{"compound": "2H-S2V", "method": "LDA", "magnetic moment [Bohr magnetons per atom]": 0.0}
{"compound": "Ru2TeSe3", "space_group": "P21", "method": "PBEsol", "volumetric mass density [g/cm³]": 8.533, "mean nearest-neighbor separation [angstrom]": 2.489, "unit-cell parameter a [angstrom]": 6.041, "lattice parameter b [angstrom]": 6.042, "c lattice constant [angstrom]": 6.044, "β angle of the conventional unit cell [degrees]": 91.34}
{"compound": "ordered Sc0.5In0.25Al0.25N", "space_group": "R-3m, #166", "method": "PBEsol", "single-crystal elastic constant C13 [GPa]": 102.3, "single-crystal elastic constant C33 [GPa]": 423.3, "single-crystal elastic constant C44 [GPa]": 107.1, "Voigt-Reuss-Hill Poisson ratio ν_VRH": 0.256, "longitudinal sound speed in the polycrystalline material [km/s]": 8.273, "transverse acoustic velocity v_T in polycrystalline form [km/s]": 4.737}
{"compound": "VZn3(111)", "space_group": "Pm-3m, #221", "system": "4.3 Å thick film", "method": "AM05", "surface energy γ [J/m2]": 2.1}
{"compound": "NaLiSn4As4", "space_group": "P-1", "system": "In substituting for Sn (site 1 of 2), 1 in 12", "method": "r2SCAN", "energy of substitution [eV]": 0.0}
{"compound": "beta′-CuZn(110)", "system": "12.4 Å thick film", "method": "PBE", "remark": "doubtful", "density of states within about 0.2 eV of the Fermi energy [states/eV per atom]": 0.284}
{"compound": "GeO4Zn2", "space_group": "I-42d, #122", "experimental value": "GeO4Zn2 (R-3): volume = 13.41 Å³/atom (diffraction)", "method": "rigid-ion Morse (force field)", "volume [Å^3/atom]": 12}
{"compound": "CdZnSe2", "space_group": "Cm", "system": "(010) surface, 10.3 Å film", "method": "HSE06", "E_vac − E_CBM [eV]": 3.7}
{"compound": "Cu2Sb", "space_group": "P4/nmm, #129", "method": "r²SCAN+SOC", "density of states within about 0.2 eV of the Fermi energy [states/eV per atom]": 0.293}
{"compound": "Ba2MoO8RuSr2", "space_group": "Amm2, #38", "system": "neutral vacant barium site (Vac_Ba) (site 1 of 2), simulation box of 28 atoms", "method": "PBEsol", "net spin magnetisation per cell [Bohr magnetons]": 2, "largest on-site spin moment [Bohr magnetons]": 0.819}
{"compound": "B20 NiSi", "space_group": "P213, #198", "method": "r2SCAN", "unit-cell parameter a [angstrom]": 4.464}
{"compound": "NbS8VW2", "space_group": "Pmm2, #25", "system": "neutral vacant sulfur site (Va_S) (site 3 of 4), simulation box of 24 atoms", "method": "HSE06", "largest on-site spin moment [Bohr magnetons]": 1.227}
{"compound": "NdO8Ta2Y", "space_group": "P2, #3", "method": "r²SCANh", "magnetic moment [Bohr magnetons per atom]": 0.2}
{"compound": "GeSi2", "space_group": "Imm2", "system": "(010) surface, 11.7 Å film, hydrogen-capped", "method": "r2SCAN", "valence band maximum below the vacuum level [eV]": 4.7}
{"compound": "orthorhombic GeN2Zn(100)", "space_group": "Pna21, #33", "system": "5.5 Å thick film", "method": "HSE06@PBE", "valence band maximum below the vacuum level [eV]": 6.6}
{"compound": "Cs2HgO2(110)", "space_group": "I4/mmm, #139", "system": "9.6 Å thick film", "method": "PBE", "surface energy γ [J/m2]": 0.1}
{"compound": "I2K4O(100)", "space_group": "I4/mmm, #139", "system": "5.4 Å thick film", "method": "PBE", "mean nearest-neighbor separation [angstrom]": 2.843, "separation of the film's two opposite outermost atomic planes [angstrom]": 3.608, "min. internuclear distance [angstrom]": 2.509}
{"compound": "Al3Ga2InP6", "space_group": "Cm, #8", "method": "PBEsol", "volume [Å^3/atom]": 21}
{"compound": "beta-N4Si3", "space_group": "P63/m, #176", "experimental value": "volume = 10.42 Å³/atom (diffraction)", "method": "PET-MAD-S 1.6+D3(BJ) (machine-learned potential)", "volume [Å^3/atom]": 10}
{"compound": "B1 AgBr(001)", "system": "11.7 Å thick film", "experimental value": "AgBr (Fm-3m): electron affinity = 3.5 eV (approximate value)", "method": "HSE06@PBE", "E_vac − E_CBM [eV]": 4.3}
{"compound": "Ge3Hf3N8", "space_group": "R3, #146", "system": "neutral hydrogen at an interstitial site (H_i), pure-element reservoirs, 28-atom supercell", "method": "r2SCAN", "remark": "doubtful: it includes the strain energy of another functional's geometry", "defect formation enthalpy ΔH_f [eV]": 1.0}
{"compound": "Al3AsBi3In(010)", "space_group": "Cm, #8", "system": "4.4 Å thick film", "method": "LDA", "valence band maximum below the vacuum level [eV]": 5.0}
{"compound": "ferroelectric LiNbO3", "space_group": "R3c", "system": "neutral O interstitial, 40-atom cell", "experimental value": "undoped LiNbO3 (R3c): optical gap = 3.81 eV (optical absorption)", "method": "PBE0@PBE", "computed maximum gap around the Fermi energy [eV]": 5.598, "computed gap between the highest occupied and lowest unoccupied levels [eV]": 5.598}
{"compound": "AsBr3Sr3", "space_group": "Pm-3m, #221", "method": "WC", "hole effective mass m_h* harmonically averaged over directions [mₑ]": 0.355}
{"compound": "ordered W0.5Mo0.5Se2", "space_group": "Pmmn, #59", "system": "nanosheet, number of layers: 1", "method": "r²SCAN+rVV10", "valence band maximum below the vacuum level [eV]": 5.4}
{"compound": "BiRb3(0001)", "space_group": "P63/mmc, #194", "system": "11.6 Å thick film", "method": "WC", "E_vac − E_CBM [eV]": 1.1}
{"compound": "rock-salt HfN", "space_group": "Fm-3m", "system": "W substituting for Hf, 6.25% W", "method": "PBE", "unit-cell parameter a [angstrom]": 4.522, "⟨d⟩ from the doped site to its 6 NNs [angstrom]": 2.284, "per-atom volume change ΔV/V_0 [%]": -0.805}
{"compound": "As2In3P", "space_group": "P3m1, #156", "system": "neutral vacant arsenic site (Vac_As) (site 2 of 2), simulation box of 24 atoms", "method": "HSE06", "remark": "doubtful", "net spin magnetisation per cell [Bohr magnetons]": 0.500, "largest on-site spin moment [Bohr magnetons]": 0.050}
{"compound": "ordered In0.5Al0.5P0.25As0.75(010)", "space_group": "Cm, #8", "system": "4.1 Å thick film", "method": "PBEsol+D3", "E_vac − E_CBM [eV]": 3.5}
{"compound": "BaHfO6PbZr", "space_group": "Pmmm, #47", "method": "r²SCAN+rVV10", "remark": "doubtful: it includes the strain energy of another functional's geometry", "formation enthalpy [eV atom⁻¹]": -3.3}
{"compound": "ordered AlP0.5As0.5", "space_group": "C2, #5", "method": "PBE0@PBE", "computed band gap [eV]": 2.6}
{"compound": "O8Si3Zr(100)", "space_group": "Cmmm, #65", "system": "9.1 Å thick film", "method": "PBEsol", "valence band maximum below the vacuum level [eV]": 6.8}